Computed values

According to DFT-PBEsol, Pb2TlKCl6 [R3, no. 146] (+2% biaxial strain parallel to (10-10)) has a V/N of 33.1 Å3/atom.
According to MACE-MPA-0 (machine-learned potential), Pd3TeS3Se2 [Cm, no. 8] has a wavenumber of the lowest-lying optical phonon at the Brillouin zone centre (negative if imaginary) of 60.37 cm⁻¹.
According to PET-MAD-S 1.6 (machine-learned potential), ordered Nb0.5Ta0.5WMo2 [P4/mmm, no. 123] has a GH of 96.93 GPa, a Young's modulus (Voigt–Reuss–Hill average) of 248.1 GPa, a single-crystal elastic constant C11 of 313.9 GPa, a single-crystal elastic constant C12 of 128.2 GPa, a single-crystal elastic constant C13 of 120.8 GPa and a single-crystal elastic constant C33 of 323.8 GPa.
According to PBEsol+D3, InGeO3 [P-31m, no. 162] has a calculated bandgap energy of 1.31 eV.
At the SevenNet-0 (machine-learned potential) level, AuNiPdTi [I-4m2, no. 119] shows a ΔHf of -0.46 eV atom⁻¹.
According to DFT (LDA), Cu2Al2SeS3 [C2] (-1% uniaxial strain along [010]) has a V/N of 18.3 Å3/atom.
According to PET-OMAD-S (machine-learned potential), tetragonal thallium indium ditelluride [I4/mcm, no. 140] (at a pressure of 6 GPa) has a V/N of 26.8 Å3/atom. As measured, TlInTe2 (I4/mcm) at ambient pressure has a volume of 32.28 Å³/atom (diffraction).
At the DFT-PBEsol level, calcite-type gallium borate [R-3c, no. 167] (+0.8% [0001] uniaxial strain) shows a ⟨ε⊥⟩ of -0.146 %.
According to MACE-MPA-0+D3(BJ) (machine-learned potential), ordered YBr2I0.5Cl0.5 [Cm, no. 8] has a bulk elastic modulus of 8 GPa.
According to Stillinger-Weber (force field), ordered HgS0.25Se0.25Te0.5 [R3m, no. 160] has a GH of 16.23 GPa, a Young's modulus (Voigt–Reuss–Hill average) of 43.82 GPa, a single-crystal elastic constant C11 of 70.95 GPa, a single-crystal elastic constant C12 of 37.92 GPa, a single-crystal elastic constant C13 of 35.85 GPa and a single-crystal elastic constant C33 of 77.34 GPa.
At the DFT-HSE06 level, Zn5YSb [P4/mmm, no. 123] shows a V/N of 20.8 Å3/atom.
According to DFT-PBEsol, Zr4Fe2Pd2Bi3Sb [C2] has a ΔHf of -0.55 eV atom⁻¹.
At the PET-MAD-S 1.6 (machine-learned potential) level, PdFr2H6 [Fm-3m, no. 225] shows a ΔHf of -0.23 eV atom⁻¹.
At the mBEEF level, LiScSTe [P3m1] (remark: doubtful: the cell isn't fully relaxed) shows a ΔHf of -1.61 eV atom⁻¹.
According to DFT-HSE06, thallium hexafluoroantimonate (TlSbF6) [C2/m, no. 12] (+1% biaxial strain parallel to (001)) has a calculated bandgap energy of 5.37 eV.
According to HISS, GaPdRuZr [F-43m, no. 216] (same cell size and shape as ZrRuCoGa) has a calculated bandgap energy of 0.00 eV.